Formula; Space group; Case; Functional; Result; measured
cubic HfTiOs2 intermetallic; Fm-3m; spin-orbit: if heavy; Ziman's formula (on r²SCAN's electron-phonon coupling, with PBEsol's spin-orbit correction); d ln ρ_e-ph/dT at room temperature (r2SCAN, SOC-corrected where applicable) 0.376 % per K; -
orthorhombic Ba3PdO4 (barium palladium oxide); Immm; -; the Bethe-Salpeter equation (on r²SCAN's bands); "lowest singlet exciton binding energy from the Bethe–Salpeter equation 1.513 eV; energy of the lowest singlet exciton relative to the lowest triplet 412.1 meV; oscillator strength of the first bright exciton along its strongest polarization direction 1.3 per nm³; total oscillator strength f_tot of the first bright exciton 0.43 per nm³; energy of the first non-dark singlet exciton relative to the lowest singlet 1224 meV; energy of the first bright exciton relative to the lowest singlet exciton 1234 meV"; -
tetragonal LiLaMg2 intermetallic; P42/mmc; -; r²SCAN with the coupling to phonons; r2SCAN Sommerfeld coefficient 4.54 mJ/(mol K²); -
orthorhombic ScGe (scandium germanide); Cmcm; -; isotropic Eliashberg theory in r²SCAN; r2SCAN-based isotropic Migdal–Eliashberg critical temperature corrected for spin-orbit interaction where applicable 0.0 K; -
orthorhombic DyScS3 (dysprosium scandium sulfide); Pnma; -; r²SCANh, of the electrons alone, at long wavelengths; "birefringence 0.073; RI 2.606"; -
antimonselite (Sb2Se3); -; -; r²SCAN+rVV10; incompressibility 27 GPa; bulk modulus 30 GPa (powder, pressure-volume equation of state)
orthorhombic GaAlSe3 (gallium aluminum selenide); Pnma; -; r²SCAN+rVV10; "G-modulus 22 GPa; Young modulus 57 GPa"; -
MoTc6Ni; P-6m2; -; DFT (PBEsol); "D_calc 11.20 g/cc; energy above the lowest-energy combination of other phases 101 meV atom⁻¹; N(E_F) 1.01 per eV per atom"; -
body-centered cubic Hg (211); -; -; DFT (r2SCAN); surface formation energy 0.23 J/m^2; -
rhombohedral Ti3Ni20P6 (titanium nickel phosphide); R3m; -; r²SCAN, from the Fermi surface; ⟨ω_p⟩ 1.30 eV; -
rhombohedral MgInSbTe; R3m; -; r²SCAN+rVV10; "G-modulus 17 GPa; Young modulus 45 GPa"; -
rhombohedral Ga2Al3 intermetallic; R-3m; (10-17) surface plane; DFT (r2SCAN); work function Φ 4.21 eV; -